First-principles data

r²SCAN gives IrRhCoCu (space group P3m1) a V/N of 13.0 A^3/atom.
HSE06 gives Y₂PtZnO₆ (space group #148) a V/N of 12.0 A^3/atom.
r²SCAN gives Li₂CaAg₂P₂ (space group #166) a V/N of 17.4 A^3/atom.
r²SCAN gives Cd₄S₂SeTe (space group #160) a V/N of 22.9 A^3/atom.
PET-MAD-S 1.6 (machine-learned potential) gives In₂Ga₃P₂Sb₃ (space group #160) a V/N of 27.6 A^3/atom.
PBEsol predicts that RbGeO (space group #139) has a V/N of 25.7 A^3/atom.
MEAM (force field) predicts that MoPt₃ (space group #47) has a V/N of 14.9 A^3/atom.
LDA gives CuAlF₄ (space group #215) (at a pressure of 4 GPa) a V/N of 12.2 A^3/atom.
PET-OMAD-S (machine-learned potential) gives pyrochlore Bi₂Ir₂O₇ a V/N of 12.4 A^3/atom.
HSE06 predicts that Cu2B2S2TeSe (space group C2) has a V/N of 16.6 A^3/atom.
PBEsol predicts that Ni2GeO4 (space group Fd-3m) (+3% uniaxial strain along [110]) has a V/N of 9.9 A^3/atom.
In experiments on Ba3SrTa2O9 (P63/m) at ambient pressure, the volume is 16.35 Å³/atom (diffraction). optPBE-vdW gives Ba3SrTa2O9 (space group P63/m) (at 9 GPa) a V/N of 15.5 A^3/atom.
Experiment gives FeB (Pnma) a volume of 8.23 Å³/atom (300 K, diffraction). PBEsol predicts that FeB (space group #62) (ferromagnetic (010) planes stacked antiferromagnetically) has a V/N of 7.7 A^3/atom.
PBEsol gives Co3RuNi4 (space group P4/mmm) a V/N of 10.8 A^3/atom.
Experiment gives C10H9BrClNO2 (P21) at ambient pressure a volume of 10.69 Å³/atom (110 K, diffraction). HSE06+D3 predicts that C₁₀H₉BrClNO₂ (space group #4) (at a pressure of 2 GPa) has a V/N of 9.7 A^3/atom.
LDA predicts that MnAl2Ga (space group P63/mmc) (spins 90° spiral) (remark: doubtful) has a V/N of 14.0 A^3/atom.